First-principles data

Compound & System & experiment & Theory & V/N [Å^3/atom] \\
\hline
Z-phase NbCrN & +1.2% biaxial strain parallel to (001) & unstrained NbCrN (P4/nmm): volume = 11.36 Å³/atom (diffraction) & GGA-PBE & 11 \\